{"formula": "silver selenide", "sg": "Pn-3m, No. 224", "xc": "r²SCAN", "average volume per atom [Å3/atom]": 30, "lab value": "Ag2Se (P212121): volume 19.86 Å³/atom (290 K, diffraction)"}
{"formula": "TlGaSSe", "sg": "P3m1, No. 156", "case": "+0.75% biaxial strain parallel to (0001)", "xc": "PET-OMAD-S+D3(BJ) (machine-learned potential)", "elastic strain energy [meV atom⁻¹]": 0.689, "average in-plane stress (tensile positive) [GPa]": 0.628}